Relaxed structures from a DFT study of interstitial Co in Al2O3 (R-3c)

They can include metastable forms, forms that only their symmetry keeps from distorting, and reference structures, such as a clean host or a free molecule. Many lattices were held, and may come from another functional.

A supercell with the defect (32 Al, 1 Co and 48 O atoms, charge +1, net moment 2 μB), relaxed in r2SCAN:
81
Lattice="-4.7539 -8.2341 0 -9.5079 0 0 -4.7539 -2.7447 -8.6536" pbc="T T T"
Al -14.265 -8.246 -8.425
Al -11.873 -4.114 -8.425
Al -7.14 -4.108 -8.425
Al -9.508 -8.234 -8.301
O -13.345 -9.602 -7.569
O -15.908 -8.35 -7.573
O -13.513 -6.748 -7.623
O -10.961 -5.485 -7.574
O -6.22 -5.508 -7.622
O -13.545 -4.21 -7.621
O -8.774 -4.227 -7.568
O -11.159 -2.637 -7.569
O -6.409 -2.631 -7.574
O -8.58 -9.61 -7.55
O -11.163 -8.349 -7.549
O -8.781 -6.741 -7.55
Al -11.871 -6.861 -6.735
Al -7.137 -6.874 -6.735
Al -9.508 -2.745 -6.735
Al -4.762 -2.733 -6.734
Al -14.262 -5.489 -6.504
Al -16.639 -9.615 -6.244
Al -11.892 -9.603 -6.244
Al -9.501 -5.485 -6.244
O -15.184 -6.922 -5.459
O -12.56 -5.574 -5.459
O -5.534 -3.976 -5.46
O -14.998 -9.736 -5.408
O -10.238 -9.71 -5.407
O -12.617 -8.109 -5.405
O -7.865 -8.131 -5.407
O -10.42 -6.864 -5.407
O -7.844 -5.607 -5.404
O -10.218 -4.006 -5.408
O -12.817 -2.756 -5.404
O -8.062 -2.73 -5.408
Al -14.259 -8.282 -4.573
Al -9.508 -8.234 -4.566
Al -11.845 -4.091 -4.573
Al -7.174 -4.096 -4.573
Co -4.754 -5.49 -4.327
Al -11.842 -6.883 -4.081
Al -7.171 -6.888 -4.081
Al -9.508 -2.745 -4.088
Al -4.757 -2.697 -4.081
O -10.954 -8.249 -3.246
O -6.198 -8.223 -3.25
O -13.482 -7.003 -3.193
O -8.797 -6.973 -3.246
O -11.172 -5.372 -3.25
O -6.456 -5.405 -3.195
O -8.596 -4.115 -3.247
O -3.832 -4.057 -3.195
O -6.399 -2.87 -3.249
O -11.15 -2.848 -3.247
O -8.777 -1.269 -3.247
O -4.018 -1.243 -3.246
Al -9.515 -5.494 -2.41
Al -7.123 -1.376 -2.41
Al -2.377 -1.364 -2.41
Al -4.753 -5.49 -2.15
Al -14.254 -8.246 -1.919
Al -9.508 -8.234 -1.919
Al -11.879 -4.105 -1.919
Al -7.145 -4.118 -1.919
O -12.607 -8.348 -1.08
O -7.857 -8.342 -1.085
O -10.242 -6.753 -1.086
O -8.055 -5.494 -1.08
O -10.235 -4.238 -1.104
O -7.853 -2.63 -1.105
O -3.108 -2.629 -1.081
O -10.436 -1.369 -1.104
O -5.671 -1.377 -1.085
O -5.471 -6.769 -1.032
O -12.796 -5.471 -1.031
O -5.503 -4.231 -1.031
Al -9.508 -2.745 -0.353
Al -11.876 -6.871 -0.229
Al -7.143 -6.865 -0.229
Al -4.751 -2.733 -0.229

A supercell with the defect (64 Al, 1 Co and 96 O atoms, charge +1, net moment 2 μB), relaxed in r2SCAN:
161
Lattice="9.5079 -5.4894 -4.3268 0 10.9788 -4.3268 9.5079 5.4894 4.3268" pbc="T T T"
Al 9.504 5.513 -6.742
Al 9.508 2.745 -6.503
Al 7.126 6.87 -6.254
Al 11.888 6.863 -6.25
O 8.582 1.31 -5.456
O 11.213 2.661 -5.456
O 8.728 4.264 -5.456
O 11.158 0.122 -5.408
O 6.412 2.627 -5.408
O 6.199 5.503 -5.411
O 10.954 5.485 -5.408
O 13.533 6.749 -5.407
O 4.024 6.752 -5.405
O 8.78 6.765 -5.409
O 6.402 8.348 -5.41
O 11.158 8.345 -5.409
O 15.904 8.349 -5.41
O 13.341 9.607 -5.407
Al 9.514 -0.053 -4.57
Al 7.081 4.138 -4.57
Al 11.928 4.149 -4.57
Al 4.757 8.236 -4.569
Al 9.51 8.249 -4.566
Al 14.258 8.235 -4.568
Co 9.508 2.745 -4.327
Al 9.505 -2.76 -4.088
Al 7.088 1.34 -4.083
Al 11.934 1.351 -4.083
Al 4.742 5.499 -4.088
Al 9.501 5.543 -4.083
Al 14.276 5.495 -4.088
Al 2.39 9.614 -4.099
Al 7.128 9.604 -4.085
Al 11.888 9.605 -4.084
Al 16.626 9.615 -4.099
O 3.3 8.235 -3.253
O 17.549 8.216 -3.293
O 0.718 9.514 -3.293
O 17.365 11.092 -3.253
O 10.432 -4.116 -3.245
O 7.858 -2.855 -3.245
O 5.483 -1.259 -3.246
O 10.236 -1.275 -3.245
O 8.062 0.005 -3.246
O 12.817 -0.013 -3.243
O 10.288 1.226 -3.197
O 5.465 1.258 -3.243
O 7.802 2.829 -3.197
O 3.102 2.857 -3.244
O 12.604 2.863 -3.246
O 5.662 4.124 -3.245
O 15.183 4.116 -3.245
O 10.433 4.18 -3.197
O 3.104 5.375 -3.245
O 7.858 5.367 -3.246
O 12.625 5.385 -3.245
O 5.483 6.974 -3.245
O 10.242 6.989 -3.243
O 14.988 6.976 -3.245
O 8.053 8.233 -3.246
O 12.808 8.236 -3.244
O 5.482 9.496 -3.247
O 10.236 9.497 -3.248
O 14.993 9.495 -3.241
O 3.103 11.088 -3.241
O 7.853 11.086 -3.244
O 12.616 11.088 -3.244
O 5.671 12.35 -3.244
O 10.435 12.344 -3.225
Al 7.128 -1.374 -2.403
Al 11.889 -1.38 -2.399
Al 4.745 2.745 -2.399
Al 14.264 2.743 -2.403
Al 16.62 6.847 -2.415
Al 2.399 6.853 -2.415
Al 7.131 6.865 -2.403
Al 11.889 6.87 -2.399
Al 4.753 10.977 -2.405
Al 9.503 10.965 -2.406
Al 14.263 10.979 -2.405
Al 9.508 2.745 -2.15
Al 4.754 0.002 -1.922
Al 9.511 -0.023 -1.912
Al 14.26 0 -1.922
Al 2.377 4.114 -1.924
Al 7.109 4.126 -1.912
Al 11.903 4.132 -1.912
Al 16.634 4.109 -1.928
Al 4.763 8.234 -1.928
Al 9.509 8.233 -1.922
Al 14.259 8.236 -1.924
Al 7.116 12.349 -1.921
Al 11.895 12.34 -1.921
O 3.836 -1.37 -1.083
O 8.584 -1.373 -1.081
O 1.655 -0.107 -1.083
O 6.405 -0.108 -1.086
O 11.158 -0.113 -1.074
O 15.907 -0.109 -1.083
O 4.025 1.483 -1.08
O 13.53 1.484 -1.086
O 18.287 1.482 -1.079
O 1.455 2.746 -1.08
O 6.208 2.744 -1.074
O 15.716 2.743 -1.083
O 4.025 4.005 -1.082
O 13.536 4.003 -1.081
O 18.281 3.99 -1.084
O 6.404 5.604 -1.081
O 11.157 5.603 -1.074
O 15.898 5.594 -1.082
O 3.845 6.855 -1.082
O 8.588 6.859 -1.086
O 13.341 6.863 -1.082
O 6.406 8.122 -1.083
O 11.156 8.124 -1.08
O 4.043 9.721 -1.084
O 8.779 9.714 -1.083
O 13.535 9.718 -1.08
O 6.212 10.98 -1.078
O 10.964 10.972 -1.083
O 8.776 12.231 -1.102
O 11.166 13.836 -1.102
O 8.79 1.466 -1.034
O 10.975 2.763 -1.034
O 8.759 4.006 -1.034
Al 9.508 13.724 -0.354
Al 2.38 1.375 -0.241
Al 7.118 1.365 -0.228
Al 11.897 1.365 -0.228
Al 16.636 1.375 -0.242
Al 4.766 5.48 -0.239
Al 9.508 5.505 -0.228
Al 14.247 5.484 -0.239
Al 7.131 9.603 -0.242
Al 11.886 9.603 -0.241
Al 4.751 2.743 0.242
Al 14.266 2.744 0.241
Al 7.13 6.866 0.241
Al 11.885 6.866 0.242
Al 9.507 10.964 0.228
Al 9.508 2.745 0.354
O 10.257 12.462 1.034
O 15.182 1.372 1.08
O 3.106 2.631 1.083
O 7.85 2.632 1.102
O 12.619 2.63 1.083
O 5.484 4.227 1.078
O 10.239 4.237 1.102
O 8.051 5.497 1.083
O 12.804 5.489 1.079
O 5.48 6.75 1.08
O 10.236 6.754 1.083
O 7.859 8.345 1.08
O 10.427 9.61 1.086
O 7.858 10.866 1.074
Al 7.121 4.129 1.921
Al 11.9 4.12 1.921
Al 9.507 8.236 1.922
Al 9.513 5.504 2.406
O 8.581 4.125 3.225

A supercell with the defect (32 Al, 1 Co and 48 O atoms, charge +1, net moment 2 μB), relaxed in HSE06:
81
Lattice="-4.7509 -8.2288 0 -9.5018 0 0 -4.7509 -2.7429 -8.6486" pbc="T T T"
Al -14.256 -8.24 -8.419
Al -11.866 -4.11 -8.419
Al -7.136 -4.105 -8.419
Al -9.502 -8.228 -8.291
O -13.336 -9.595 -7.564
O -15.898 -8.344 -7.569
O -13.504 -6.742 -7.62
O -10.954 -5.48 -7.569
O -6.216 -5.505 -7.62
O -13.537 -4.206 -7.619
O -8.769 -4.224 -7.564
O -11.152 -2.635 -7.564
O -6.406 -2.629 -7.569
O -8.575 -9.603 -7.543
O -11.156 -8.343 -7.542
O -8.775 -6.736 -7.543
Al -11.864 -6.855 -6.731
Al -7.131 -6.87 -6.731
Al -9.502 -2.743 -6.732
Al -4.76 -2.732 -6.731
Al -14.253 -5.485 -6.503
Al -16.629 -9.608 -6.239
Al -11.885 -9.596 -6.239
Al -9.495 -5.481 -6.239
O -15.173 -6.914 -5.458
O -12.555 -5.57 -5.457
O -5.529 -3.976 -5.459
O -14.989 -9.729 -5.404
O -10.232 -9.705 -5.403
O -12.61 -8.102 -5.4
O -7.86 -8.124 -5.403
O -10.414 -6.859 -5.403
O -7.838 -5.603 -5.4
O -10.212 -4.003 -5.405
O -12.81 -2.754 -5.4
O -8.057 -2.727 -5.404
Al -14.251 -8.276 -4.572
Al -9.502 -8.229 -4.564
Al -11.838 -4.089 -4.571
Al -7.168 -4.093 -4.572
Co -4.751 -5.486 -4.324
Al -11.836 -6.878 -4.077
Al -7.166 -6.882 -4.077
Al -9.502 -2.742 -4.084
Al -4.753 -2.695 -4.077
O -10.947 -8.244 -3.244
O -6.194 -8.217 -3.249
O -13.475 -6.995 -3.189
O -8.792 -6.968 -3.244
O -11.166 -5.368 -3.249
O -6.449 -5.401 -3.191
O -8.59 -4.112 -3.246
O -3.831 -4.057 -3.191
O -6.394 -2.869 -3.248
O -11.144 -2.847 -3.245
O -8.772 -1.266 -3.246
O -4.015 -1.242 -3.244
Al -9.509 -5.49 -2.41
Al -7.119 -1.375 -2.41
Al -2.376 -1.363 -2.41
Al -4.751 -5.486 -2.146
Al -14.244 -8.239 -1.918
Al -9.502 -8.228 -1.916
Al -11.873 -4.101 -1.918
Al -7.14 -4.116 -1.918
O -12.599 -8.342 -1.079
O -7.852 -8.336 -1.084
O -10.236 -6.747 -1.085
O -8.051 -5.491 -1.079
O -10.229 -4.235 -1.105
O -7.848 -2.628 -1.106
O -3.106 -2.627 -1.08
O -10.43 -1.368 -1.105
O -5.668 -1.376 -1.084
O -5.467 -6.765 -1.03
O -12.788 -5.466 -1.029
O -5.5 -4.229 -1.028
Al -9.502 -2.743 -0.357
Al -11.869 -6.866 -0.229
Al -7.139 -6.861 -0.229
Al -4.748 -2.731 -0.229

A supercell with the defect (32 Al, 1 Co and 48 O atoms, charge +1, net moment 2 μB), relaxed in PBEsol:
81
Lattice="-4.7727 -8.2666 0 -9.5455 0 0 -4.7727 -2.7555 -8.6721" pbc="T T T"
Al -14.321 -8.278 -8.44
Al -11.92 -4.129 -8.44
Al -7.168 -4.124 -8.44
Al -9.546 -8.266 -8.314
O -13.396 -9.64 -7.585
O -8.61 -9.647 -7.566
O -15.971 -8.383 -7.587
O -11.209 -8.385 -7.565
O -13.566 -6.772 -7.641
O -8.818 -6.764 -7.566
O -11.004 -5.505 -7.588
O -6.244 -5.531 -7.641
O -13.6 -4.225 -7.639
O -8.81 -4.244 -7.584
O -11.204 -2.645 -7.585
O -6.435 -2.641 -7.588
Al -11.919 -6.89 -6.752
Al -7.167 -6.9 -6.752
Al -9.546 -2.755 -6.752
Al -4.779 -2.742 -6.752
Al -14.319 -5.51 -6.515
Al -16.703 -9.652 -6.253
Al -11.94 -9.642 -6.253
Al -9.54 -5.505 -6.253
O -15.244 -6.945 -5.466
O -12.613 -5.598 -5.466
O -5.553 -3.993 -5.468
O -15.055 -9.774 -5.418
O -10.278 -9.751 -5.419
O -7.895 -8.161 -5.42
O -12.666 -8.139 -5.417
O -10.464 -6.89 -5.419
O -7.874 -5.631 -5.417
O -10.26 -4.019 -5.419
O -12.871 -2.766 -5.416
O -8.095 -2.742 -5.418
Al -14.314 -8.31 -4.584
Al -9.546 -8.266 -4.579
Al -11.897 -4.107 -4.584
Al -7.2 -4.116 -4.584
Co -4.773 -5.511 -4.336
Al -11.892 -6.905 -4.088
Al -7.195 -6.914 -4.088
Al -9.546 -2.755 -4.093
Al -4.778 -2.711 -4.088
O -10.996 -8.28 -3.254
O -6.221 -8.256 -3.256
O -8.832 -7.002 -3.253
O -11.217 -5.39 -3.255
O -8.628 -4.131 -3.253
O -11.196 -2.861 -3.252
O -6.426 -2.883 -3.255
O -8.813 -1.27 -3.253
O -4.036 -1.247 -3.254
O -13.538 -7.029 -3.204
O -6.479 -5.424 -3.206
O -3.847 -4.076 -3.206
Al -9.551 -5.516 -2.419
Al -7.152 -1.38 -2.419
Al -2.388 -1.37 -2.419
Al -4.772 -5.512 -2.157
Al -14.313 -8.279 -1.92
Al -9.546 -8.266 -1.92
Al -11.924 -4.122 -1.92
Al -7.173 -4.132 -1.92
O -12.656 -8.38 -1.084
O -7.887 -8.377 -1.087
O -10.281 -6.777 -1.088
O -8.087 -5.516 -1.084
O -10.273 -4.258 -1.106
O -7.883 -2.636 -1.107
O -3.121 -2.639 -1.085
O -10.481 -1.375 -1.106
O -5.696 -1.381 -1.087
O -5.491 -6.796 -1.033
O -12.847 -5.49 -1.031
O -5.526 -4.249 -1.031
Al -9.546 -2.756 -0.358
Al -11.923 -6.897 -0.232
Al -7.171 -6.892 -0.232
Al -4.77 -2.743 -0.232
